Simulation summary

When the (0001) rhombohedral dinickel trioxide surface (space group R3̄c, no. 167) (film 8.8 angstroms in thickness) is calculated with r²SCAN, the largest local magnetic moment (spin contribution) is 1.459 Bohr magnetons.

We ran GGA-PBE on L12 PtNi₃ (space group Pm3̄m, no. 221) and found that its average volume per atom is 12.2 Å^3/atom.

We ran PW91 on MnFePdSi (space group F-43m) and found that its electronic DOS in a window of about ±0.2 eV centered on the Fermi energy is 0.424 states/eV per atom, its average Fermi velocity is 4.233 10⁵ m/s, its spin polarization near the Fermi level is 52.41 % and its largest local magnetic moment (spin contribution) is 3.126 Bohr magnetons.

We ran non-SCC DFTB+LJ (tight binding) on an atomically thin sheet of rhombohedral molybdenum(IV) sulfide (3 layers thick) and found that its direction-averaged hole mass mh (harmonic mean) is 0.624 m_e.

We ran LDA on the (010) monoclinic GeSi₂N₄ surface (space group P2₁/m, no. 11) (film 7.4 angstroms in thickness) and found that its ionisation energy is 5.94 eV.

We ran GGA-PBEsol on BeAlCo2 (space group Fm-3m) and found that its bulk modulus B0 is 201 GPa.

When Pb2HfTiO6 (space group I4/m) is calculated with SevenNet-0 (machine-learned potential), the maximum phonon frequency at Γ (simulation cell) is 773.0 cm⁻¹.

We ran GGA-PBE on triclinic SnPbGe₂Si₂ (space group P1, no. 1) (remark: doubtful: it includes the strain energy of another functional's geometry) and found that its mixing energy relative to SnGeSi and PbGeSi in the Ima2 structure is 15.05 meV per atom.

We ran LDA on the (101̄0) hexagonal close-packed yttrium surface (film 9.3 angstroms in thickness) (remark: doubtful: it includes the strain energy of another functional's geometry) and found that its γ_surf is 1.09 J/m^2.

When a gallium substitutional on zinc (Ga_{Zn}) (site 2 of 4) in trigonal Mg₂Zn₄S₃Se₃ (space group P3m1, no. 156) (1 of 12 replaced) is calculated with r²SCAN, the lattice parameter along the a axis is 3.985 angstrom, the c is 19.57 angstrom, the avg. dopant–NN distance (4 neighbors) is 2.536 angstrom and the atomic volume change ΔΩ/Ω0 is 1.166 %.

When a (100) slab of orthorhombic PtNiSi₂ (platinum nickel silicide) (space group Pmn2₁, no. 31) (film 3.5 angstroms in thickness) is calculated with GGA-PBEsol, the work function φ is 4.68 eV.

When monoclinic Ba₂Sn₂Hf₃ZrO₁₂ (space group Cm, no. 8) is calculated with GGA-PBE, the enthalpy of formation is -3.06 eV per atom.

We ran HSE06@PBE on the (100) tetragonal ZrOSe surface (space group P4/nmm, no. 129) (film 5.5 angstroms in thickness) and found that its ionisation energy is 5.29 eV.

We ran rVV10 on a neutral molybdenum monovacancy (V_{Mo}) (site 2 of 2) in trigonal SnMoS₂Se₂ (space group P3m1, no. 156) (pure-element reservoirs, 36-atom supercell) and found that its formation enthalpy is 4.06 eV.

We ran PBEsol+D3 on monoclinic Si₆CN₇ (space group Pm, no. 6) (intermediate pair configuration) (remark: doubtful: the moment doesn't fit the electron count, so bands are partly filled on this k-mesh) and found that its calculated widest gap in the density of states around EF is 2.841 eV and its calculated occupied-unoccupied gap is 0.000 eV.

In experiments on GeSe (Pnma), the band gap is 1.26 eV (nanostructure, 4 layers, diffuse reflectance). We ran LDA on an atomically thin sheet of alpha-germanium monoselenide (space group Pnma, no. 62) (1L) and found that its calculated energy band gap is 1.19 eV.

We ran GGA-PBEsol on the (100) surface of Nb2CTe (space group Imm2) (4.8 Å film) and found that its work function φ is 4.04 eV.

We ran PBEsol+D3(BJ) on neutral interstitial gold (Auᵢ) in monoclinic potassium gold(III) chloride (space group P2₁/c, no. 14) (24-atom supercell) (remark: doubtful) and found that its net spin magnetisation per cell is 0.986 Bohr magnetons and its largest local magnetic moment (spin contribution) is 0.377 Bohr magnetons.

When the (001) surface of marcasite FeTe2 (space group Pnnm) (5.8 Å film) is calculated with GGA-PBE (remark: doubtful), the electronic DOS in a window of about ±0.2 eV centered on the Fermi energy is 1.249 states/eV per atom.

When trigonal Sn₂GeSi₉ (space group P31m, no. 157) is calculated with GGA-PBEsol, the aggregate compressional wave velocity VP is 6.352 km/s, the polycrystalline transverse sound velocity is 3.662 km/s and the Debye characteristic temperature from elastic data is 430.0 K.

When a sheet of BiTeI (space group P63mc) (4 layers) is calculated with rVV10 (remark: doubtful), the conduction band minimum below the vacuum level is 4.08 eV.

We ran GGA-PBE on CdSnS3 (space group R-3) and found that its minimum optical phonon frequency ω_min at the Γ point (imaginary modes negative) is 31.85 cm⁻¹.

When orthorhombic VTaO₄ (vanadium tantalum oxide) (space group Pmn2₁, no. 31) is calculated with LDA, the net magnetic moment μ is 0.30 μ_B/atom.

When a sheet of GeTe is calculated with r²SCAN, the conduction band minimum below the vacuum level is 3.45 eV.